Compound	Symmetry	Functional	Cell volume per atom [Å³ per atom]	experiment
K47Mg8Hg2I63	C2	r²SCAN+rVV10	44.5	-
Mg2LaPN4	P3_121	r²SCAN	12.6	-
ZnCo4Zr	F-43m	r²SCAN	13.0	-
tin monosulfide	P2_13	r²SCAN+rVV10	26.6	SnS (Pnma): volume = 24.19 Å³/atom (diffraction)
K2SnTe5	I4/mcm	r²SCAN+rVV10	34.4	-
Lu6ThPdGe2Si10	Pm	r²SCAN	19.0	-
LiYGeS3	P21/m	r²SCAN+rVV10	23.1	-
Ba2Pa2Hf2N7	P-4m2	r²SCAN+rVV10	17.0	-
ordered Sn0.875Ge1.125O3	R3	r²SCAN	15.3	-
Ca4V9C19	Cmmm	r²SCAN	11.2	-
Sc3AsTe	Pnma	PBEsol	21.4	-
Nb2SnPbS4	P3m1	r²SCAN+rVV10	21.3	-
SnNi2Co2Mn2Ge	Amm2	r²SCAN	12.9	-
TaAlN2	P6_3/mmc	r²SCAN	9.5	-
AlBa3As3	Cmce	r²SCAN+rVV10	32.4	volume = 32.33 Å³/atom (200 K, diffraction)
Pt2FeTi	I4/mmm	r²SCAN	14.4	-